fluorite-type PtGa$_2$, P = 6 GPa | PBEsol | volume: 16.6 Å³/atom; vs measured: PtGa2 (Fm-3m) at ambient pressure: volume 17.21 Å³/atom (diffraction)